DFT results

AlGaCdTe4 (Pc, monoclinic); r²SCAN+rVV10; ΔE_f -0.49 eV/atom
BeMnTi (Imma, orthorhombic); DFT (r2SCAN); ΔE_f -0.14 eV/atom
TlCs2SbF6 (Fm-3m, cubic); DFT (r2SCAN); ΔE_f -2.55 eV/atom
AuMgCsS2 (Cmme, orthorhombic); DFT (r2SCAN); ΔE_f -1.22 eV/atom
P2H4Cl2 (Cm, monoclinic); r²SCAN+D4; ΔE_f -0.30 eV/atom
tetragonal AuCsI3; hybrid DFT (HSE06); ΔE_f -0.80 eV/atom
CsCl-type GaRu; DFT (r2SCAN); ΔE_f -0.33 eV/atom [lab value: formation enthalpy -70.8 kJ/mol (give or take 0.024, by direct synthesis calorimetry)]
Eu(OH)2I (P21/m); r²SCAN+rVV10; ΔE_f -1.84 eV/atom
GaPtY (Pnma, orthorhombic); DFT (PBE); ΔE_f -1.11 eV/atom
W4SiB4 (Immm, orthorhombic), ISPIN = 1; DFT (PBE); ΔE_f -0.25 eV/atom
BaAuC3N3 (P21/m, monoclinic); DFT (r2SCAN); ΔE_f -0.25 eV/atom
Sn4Ru5Mg (R-3m, rhombohedral); DFT (r2SCAN); ΔE_f -0.15 eV/atom
BaAl2S4 (I-4); r²SCAN+rVV10; ΔE_f -1.67 eV/atom
ReMnN2 (P63/mmc, hexagonal); DFT (r2SCAN); ΔE_f -0.24 eV/atom
rubidium dititanate (C2/m, monoclinic); DFT (PBE); ΔE_f -2.67 eV/atom
Cs2MoO(P2O7) (Pba2); r²SCAN+U; ΔE_f -2.36 eV/atom